r2SCAN meta-GGA run on Cs3O5Re (Cmcm) finished: cell volume per atom = 21.7 Å³/atom
r2SCAN meta-GGA run on PdSn2 (I4/mcm) finished: cell volume per atom = 21.1 Å³/atom; vs lab value: PdSn2 (I41/acd): volume 21.37 Å³/atom (diffraction)
r2SCAN meta-GGA run on ZrN (P63/mmc) finished: calculated density = 7.23 g/cc, ΔE vs. competing phases = -92 meV per atom, atomisation energy per atom = 7.19 eV atom⁻¹, Fermi-level density of states = 0.10 per eV per atom; vs lab value: ZrN (Fm-3m): cohesive energy 335 kcal/mol; ZrN (fcc, Fm-3m): density 7.32 g/cm³
DFT-LDA run on Hf3O6Zr(201) slab (Cmm2) finished: surface energy = 1.86 J m-2
r2SCAN meta-GGA run on InMo3Te3 (P63/m) finished: calculated density = 7.10 g/cc, ΔE vs. competing phases = -4 meV per atom, atomisation energy per atom = 4.02 eV atom⁻¹
r2SCAN meta-GGA run on GeNb(210) slab (P213) finished: WF = 4.41 eV
r2SCAN meta-GGA run on GaO2Tl (R-3m) finished: formation enthalpy = -1.40 eV atom⁻¹
r2SCAN meta-GGA run on Ag4AtCd7CuIn4Se15(1-11) slab (P1) finished: surface energy = 0.37 J m-2
r2SCAN meta-GGA run on Cu4STe5 (Pmmn) finished: formation enthalpy = -0.02 eV atom⁻¹
HSE06 hybrid DFT run on Ba7O24Pb6SrTi2 (R32) finished: calculated E_gap = 1.92 eV
r2SCAN meta-GGA run on wolframite-type gallium tantalate (P2/c) finished: calculated density = 8.22 g/cc, ΔE vs. competing phases = -15 meV per atom, atomisation energy per atom = 6.38 eV atom⁻¹
the study of a defect (r2SCAN, along one configuration coordinate) run on AgCuGeHgS4 (I-4), nickel incorporated on the copper sublattice (Ni_Cu) finished: Huang–Rhys parameter S of the defect center = 7.6, room-temperature linewidth of the acceptor emission band = 0.23 eV